formula  symmetry  system  method  atomic volume [Å^3/atom]  experiment
NaAs  P212121  at 3 GPa  GGA-PBEsol  21.7  -
4H-ZnS  P63mc  initialized in the P63mc phase  PET-OMAD-S (machine-learned potential)  19.2  volume = 19.81 Å³/atom (4-layer polytype, diffraction)
Fe2CoNiB4  Pm  +1% biaxial strain in the (010) plane  MACE-MPA-0 (machine-learned potential)  7.9  -
cubic perovskite KCrF3  -  -  GGA-PBEsol  14.0  KCrF3 (I4/mcm): volume = 14.69 Å³/atom (diffraction)
MnFeCoGa  F-43m  -  optB88-vdW  11.5  -
Hf3Ti2N5  C2/m  biaxially strained by -0.75% in the (100) plane  GGA-PBE  10.9  -
zinc-blende GaSb  F-43m  -  DFT-LDA  27.6  -
V2O5  Cmmm  -  GGA-PBEsol  11.3  V2O5 (Pmmn): volume = 12.80 Å³/atom (292 K, diffraction)
α-Si3N4  P31c  +1.6% uniaxial strain along [11-20]  GGA-PBE  10.9  unstrained Si3N4 (P31c): volume = 10.49 Å³/atom (diffraction)
Si2GeO6  C222  biaxially strained by +1% in the (010) plane  PBE+D3(BJ)  14.7  -
ZnFeCo4S8  F-43m  -  GGA-PBE  15.6  -
KInSe2  P-4m2  -  SevenNet-l3i5 (machine-learned potential)  37.3  KInSe2 (C2/c): volume = 31.17 Å³/atom (diffraction)
TaWN2  Cm  biaxially strained by -0.8% in the (001) plane  MACE-MPA-0 (machine-learned potential)  11.9  -
Al4AsSb3  I-42m  biaxially strained by -1.2% in the (001) plane  SCAN  27.3  -
TaMoS4  P-6m2  at p = 1.5 GPa  PBE+D3(BJ)  17.6  -
BaCl2  P-3m1  -  PET-MAD-S 1.6+D3(BJ) (machine-learned potential)  35.0  BaCl2 (Fm-3m): volume = 32.95 Å³/atom (diffraction)